Simulation summary

[TPSS] Ruddlesden-Popper TiSr2O4 (space group I4/mmm): computed energy gap = 2.11 eV; vs expt.: band gap = 3.25 eV (powder, photoelectrochemical photocurrent spectrum)
[PBEsol] GaNi2Co (space group P4/mmm): computed energy gap = 0.00 eV
[rVV10] TaSe5 (space group Cmcm), (100) in-plane biaxial strain of -1%: computed energy gap = 0.00 eV
[rev-vdW-DF2] MnPt3O8 (space group R-3m): computed energy gap = 0.78 eV
[HSE06] Sn3P4 (space group P-43m), constrained to the Ge3P4 lattice: computed energy gap = 0.60 eV
[r²SCAN] Hf3ZrO8 (space group Amm2): computed energy gap = 4.99 eV
[r²SCAN] ordered SnAs0.5P0.5 (space group Amm2): computed energy gap = 0.00 eV
[GAM] SiGeO4 (space group P21): computed energy gap = 3.95 eV
[rev-vdW-DF2] Sn3O4 (space group P21/c), [001] axis strained uniaxially by +1.5%: computed energy gap = 2.02 eV; vs expt.: Sn3O4 (P21/c): band gap = 2.46 eV (powder, nanostructure, UV-vis diffuse reflectance)
[PBEsol] LiGe2P3 (space group Cc) (remark: doubtful: it relaxed to a cell whose proportions differ from the given one's by over 8%): computed energy gap = 0.53 eV
[HSE06] SnAg2SrS4 (space group I222), [010] axis strained uniaxially by -0.8%: computed energy gap = 1.18 eV
[B3LYP] Al6P4SbAs (space group C222): computed energy gap = 2.42 eV
[CAM-B3LYP] SnSc2GeSb2Te8 (space group Pm): computed energy gap = 2.35 eV
[PBEsol+SOC] Ni4P2O9 (space group Pnma): computed energy gap = 0.00 eV
[TASK] B5AlN4P2 (space group R3), (0001) in-plane biaxial strain of -0.5%: computed energy gap = 2.96 eV
[HSE06] AgCaSb (space group Pnma), (001) in-plane biaxial strain of +1%: computed energy gap = 0.49 eV